Computed values

PBEsol predicts that CdAs₂ (I4₁22) has a formation energy of 0.0 eV per atom. In the lab, CdAs2 (I4122) shows a formation enthalpy of -17.5 kJ/mol (tetragonal, 298 K).

r2SCAN gives Li₂SrTiO₄ (I4̄2m) a mass per unit volume of 3.687 g/cm³, an average nearest-neighbor distance of 1.960 angstrom, a cell length a of 5.313 angstrom, a lattice parameter c of 6.808 angstrom and a mean bond length between the Sr site and its 8 nearest neighbours of 2.641 angstrom.

r2SCAN gives TaNbGe₃As (Cm) (remark: without LO-TO splitting) an ω_max(Γ) of 264 cm⁻¹.

PBEsol predicts that D022 NbPd₃ (I4/mmm) (+1.8% shear strain between [110] and [001]) has a lowest optical phonon frequency at Γ (imaginary shown as negative) of 151.8 cm⁻¹.

HSE06+D3(BJ) predicts that ZrSn₂S₆ (R3̄) (remark: without LO-TO splitting) has an ω_max(Γ) of 350 cm⁻¹.

PBEsol gives MgAl4As4Se (R3m) a theoretical minimum direct band gap of 1.575 eV.

LDA+SOC predicts that LuScZnIn (I4/mmm) (+3% biaxial strain in the (110) plane) has a D(E) averaged from about 0.2 eV below to about 0.2 eV above E_F of 0.799 states/eV per atom.

r2SCAN gives Ba₂IrNiO₆ (Fm3̄m) (+3% biaxial strain in the (001) plane, other dimensions held) a largest local magnetic moment (spin contribution) of 1.754 μB.

BEEF-vdW predicts that enargite Cu₃AsS₄ (+1% biaxial strain in the (100) plane, other dimensions held) has a D(E) averaged from about 0.4 eV below to about 0.4 eV above E_F of 0.184 states/eV per atom.

HSE06 predicts that ScCu₄Al (F4̄3m) has a D(E) averaged from about 0.2 eV below to about 0.2 eV above E_F of 0.127 states/eV per atom.

HSE06+D3(BJ) predicts that VSn₂S₅Se (P3m1) has a largest local magnetic moment (spin contribution) of 1.232 μB.

r2SCAN gives TaMo2 (Cmme) a D(E) averaged from about 0.2 eV below to about 0.2 eV above E_F of 0.526 states/eV per atom, a direction-averaged Drude plasma frequency of 6.867 eV and a ρ_0λ averaged over transport directions of 8.655 10⁻¹⁶ Ω m².

rev-vdW-DF2 gives 3R-WS₂ (R3m) (+4.5% shear strain between [1-100] and [11-20]) a lowest optical phonon frequency at Γ (imaginary shown as negative) of 286.8 cm⁻¹, a κ_l,avg (300 K) of 116.8 W/(m·K), an in-plane (⊥ c) lattice thermal conductivity at 300 K of 173.7 W/(m·K) and an average lattice thermal conductivity of the isotopically pure crystal at 300 K of 152.9 W/(m·K). As measured, unstrained WS2 (P63/mmc) has a thermal conductivity of 53 W/(m K) (bilayer) and a thermal conductivity of 124 W/(m K) (in the basal plane, 295 K).

LAK gives Ti₂CP (P6₃/mmc) a D(E) averaged from about 0.2 eV below to about 0.2 eV above E_F of 0.522 states/eV per atom.

PBEsol predicts that InNbO₃ (P4mm) (remark: doubtful: it relaxed to a cell whose proportions differ from the given one's by over 8%) has a theoretical band gap of 0.2 eV.

PBEsol gives SrPt₂In₂ (I4/mmm) a V/N of 23 Å^3/atom.

r²SCAN+D3(BJ) predicts that Ba₂H₃Br (P3̄m1) has an average high-frequency dielectric constant of 3.977, a n_avg (long-wavelength limit, mean over directions) of 1.994 and a Δn (n_e − n_o) of -0.094.

LDA predicts that YRhZn (Cmcm) has a theoretical band gap of 0.0 eV.

mTASK gives Mg₂ZnHg₃Se₃Te₃ (Cm) an electron effective mass of 0.12 m_e.

HSE12s predicts that RbTlCuAuI₄ (C2) (-1% uniaxial strain along [100]) (remark: doubtful: the k-points may have missed a band edge, or a crossing of bands) has a theoretical minimum direct band gap of 3.853 eV.

PET-OMAD-S (machine-learned potential) gives YLuVAsO₈ (I4̄m2) a V/N of 13 Å^3/atom.

DD-r²SCANH predicts that ScSeCl (F4̄3m) has a theoretical minimum direct band gap of 2.487 eV and a median optical transition energy of 5.047 eV.

rVV10 gives SiSe₂ (Ibam) (at 8 GPa) a lowest optical phonon frequency at Γ (imaginary shown as negative) of 92.15 cm⁻¹.

PBEsol gives WRuAl2 (Cmcm) a theoretical band gap of 0.0 eV.

r2SCAN gives BaBiO₂Br (I4mm) (on the lattice of BaBiO2I) (remark: without LO-TO splitting) an ω_max(Γ) of 402 cm⁻¹.

PBEsol gives NbWMoC₃ (Cm) (remark: without LO-TO splitting) an ω_max(Γ) of 685 cm⁻¹.

PBEsol gives Fr2CuAgTiSe4 (C222) a directionally averaged hole effective mass (harmonic mean) of 0.828 m_e, a modulus of rigidity (Hill average) of 17.36 GPa, an aggregate Young's modulus Y (VRH) of 43.39 GPa, a Hill-averaged Poisson ratio of 0.250 and a longitudinal sound speed in the polycrystalline material of 2.871 km/s.

r2SCAN predicts that PdTeSe (Pmn2₁) has an e-ph coupling constant of 0.715 and an electron MFP at 300 K of 3.946 nm.

LDA gives cubic ZrO₂ (Fm3̄m) a lowest optical phonon frequency at Γ (imaginary shown as negative) of 260.1 cm⁻¹.

PBEsol predicts that Al2PAsO8 (Cmmm) (on the lattice of Al2PSbO8) (remark: without LO-TO splitting) has an ω_max(Γ) of 788 cm⁻¹.

PBEsol predicts that ordered Rb₀.₅K₀.₅HCl₂ (I422) has a modulus of rigidity (Hill average) of 7.51 GPa, an aggregate Young's modulus Y (VRH) of 19.29 GPa, a largest normal-mode wavenumber at the simulation cell's Brillouin-zone center of 993.8 cm⁻¹, a mixing energy relative to KHCl₂ and RbHCl₂ in the I4/mcm structure of 2.993 meV atom⁻¹, a Hill-averaged Poisson ratio of 0.284 and a longitudinal sound speed in the polycrystalline material of 3.305 km/s.

r²SCAN+rVV10 gives MgGa₂S₃Se (P1) a directionally averaged hole effective mass (harmonic mean) of 0.660 m_e.